Simulation summary

Crystal & Symmetry & Case & Theory & Remark & Result & experiment \\
\hline
PtSSe & P-3m1, trigonal & - & PBE & doubtful: it includes the strain energy of another functional's geometry & energy of formation -0.33 eV per atom & - \\
YLaO3(11-20) surface & P3m1, trigonal & film 7.6 angstroms in thickness & WC & - & computed smallest direct gap 3.622 eV & - \\
Ni4Co2P3 & Amm2, orthorhombic & - & PET-OMat-S (machine-learned potential) & - & bulk modulus 209 GPa & - \\
ordered Sn0.375Si0.625 & P3m1, trigonal & B-on-Si substitution (B_Si) (site 3 of 5), site fraction 1/20 & LDA & - & substitution energy 0.53 eV & - \\
MoSSe & P3m1, trigonal & - & LDA & - & computed widest gap near the Fermi level 0.286 eV; computed gap between filled and empty levels 0.286 eV & MoSSe (P3m1): optical gap = 1.78 eV (film, 1 layer, 0 K, photoluminescence of the neutral exciton) \\
rock-salt ScC & Fm-3m & (001) surface, 18.5 Å film & BLYP & doubtful: it includes the strain energy of another functional's geometry & surface energy 1.10 J/m² & - \\
VSe2 & P-3m1, trigonal & free-standing 2D crystal, thickness of 5 layers & r2SCAN+D3(BJ) & - & work function 5.17 eV & VSe2 (P-3m1): work function = 5 eV (film, 1 layer, 300 K, synchrotron photoemission) \\
orthorhombic Ta3N5(001) surface & - & film 15.5 angstroms in thickness & PBE & - & electron affinity 3.57 eV & - \\
FeTeS & P2_1/c, monoclinic & - & MACE-MPA-0 (machine-learned potential) & - & volume 16.5 Å³ per atom & - \\
FeCo & Imma, orthorhombic & - & PBE & - & net moment 2.16 μB per atom & FeCo (ordered CsCl type, Pm-3m): saturation moment per atom = 2.5 μB (298 K, atomically ordered, approximate value) \\
VNbCO & R3m, rhombohedral & - & MACE-MPA-0 (machine-learned potential) & doubtful: it relaxed to a cell whose proportions differ from the given one's by over 8% & elastic constant C11 234.4 GPa; elastic constant C12 94.66 GPa; elastic constant C13 25.12 GPa; elastic constant C33 116.4 GPa; elastic constant C44 -41.19 GPa & - \\
NiLa2Si3(11-20) surface & P-6m2, hexagonal & film 6.0 angstroms in thickness & LDA & - & work function 3.67 eV & - \\